Calculated properties

rhombohedral HAlO2 [No. 160] by HSE06 → volume 8 Å3/atom [experiment: HAlO2 (Pnma): volume 7.38 Å³/atom (diffraction)]
triclinic Zn2Cd4Se2Te3S [No. 1], (100) in-plane biaxial strain of -1% by HSE06 → theoretical band-gap energy 1.6 eV
CoAsS [Pca21] by SCAN0 → theoretical band-gap energy 2.8 eV [experiment: band gap 0.75 eV (cobaltite, 298 K)]
MoB3 [R-3m], +2.4% biaxial strain in the (0001) plane by PBEsol → softest optical mode frequency at q = 0 (negative if unstable) 241.2 1/cm
orthorhombic Cu2GeSSe2 [No. 36], (010) biaxial strain, ε_∥ = +2.4%, ε_⊥ = 0 by r²SCAN (remark: without LO-TO splitting) → highest optical phonon frequency at Γ 304 1/cm
Cs5AuO2S [P4/mmm] by PBEsol (remark: without LO-TO splitting) → highest optical phonon frequency at Γ 589 1/cm
orthorhombic PtRuO4 [No. 65] by SevenNet-0 (machine-learned potential) → volume 11 Å3/atom
orthorhombic Bi4O4TeSe [No. 65] by HSE06 (remark: doubtful: it includes the strain energy of another functional's geometry) → excess enthalpy over a mechanical mixture of I4/mmm Bi2O2Se and I4/mmm Bi2O2Te 8.616 meV per atom
cubic H (hydrogen) [No. 205] by HSE06+D3 (remark: without LO-TO splitting) → highest optical phonon frequency at Γ 4347 1/cm [experiment: H2 (P63/mmc): highest zone-centre phonon 4150 cm⁻¹ (coherent Raman spectroscopy of the Q1(0) vibron)]
tetragonal Cd2MgS3 [No. 119] by LDA → volume 23 Å3/atom
rhombohedral SnLiNO [No. 160] by PBEsol → enthalpy of formation -0.9 eV/atom
monoclinic In2ZnLi2Se4S [No. 8] by r²SCAN → volume 25 Å3/atom
InGaAl4P2As4 [Cm], +1% biaxial strain in the (100) plane by LC-ωPBE → theoretical E_g^dir 6.897 eV
rhombohedral tricalcium silicate, [0001] axis strained uniaxially by -0.5% by HSE06 → theoretical band-gap energy 4.8 eV
CuMnAs [P4/nmm], -3% biaxial strain in the (001) plane by r²SCAN (remark: not the ground state; doubtful: it relaxed to a cell whose proportions differ from the given one's by over 8%) → theoretical band-gap energy 0.0 eV
cubic Na3TeO4Cl [No. 215] by HSE06 → density ρ 3.018 g/cm³, average distance from each atom to its closest neighbor 2.179 Å, lattice parameter a 5.461 Å, average distance from the Na site to its 6 nearest neighbors 2.643 Å
trigonal Sn2AuNi2 [No. 156], at p = 9 GPa by PBEsol → softest optical mode frequency at q = 0 (negative if unstable) 82.34 1/cm
hexagonal NiPtCo4 [No. 191], at p = 3 GPa by EAM (force field) → volume 11 Å3/atom
MgNbPt2 [P4/mmm] by PET-OMat-S (machine-learned potential) (remark: without LO-TO splitting) → highest optical phonon frequency at Γ 298 1/cm
BiSeBr [P63mc] by rev-vdW-DF2 (remark: doubtful: two programs disagree under rev-vdW-DF2) → average lattice thermal conductivity at 300 K 2.394 W m-1 K-1, phonon thermal conductivity perpendicular to the c-axis at 300 K 3.247 W m-1 K-1, c-axis component of the lattice thermal conductivity tensor at 300 K 0.688 W m-1 K-1, isotropic average of the lattice thermal conductivity tensor at 300 K in the absence of isotopic disorder 2.410 W m-1 K-1
tetragonal SnInMg6 [No. 123] by PBEsol → volume 22 Å3/atom
cubic CdCo3N [No. 221] by LDA → theoretical band-gap energy 0.0 eV
rhombohedral BaBiO3 [R-3], -1.6% uniaxial strain along [0001] by optB88-vdW → energy relative to the unstrained structure 1.774 meV per atom, uniaxial normal stress (compression negative) -2.077 GPa
tetragonal Cd3Mg2Se5 [No. 119] by PET-OMAD-S (machine-learned potential) (remark: without LO-TO splitting) → highest optical phonon frequency at Γ 307 1/cm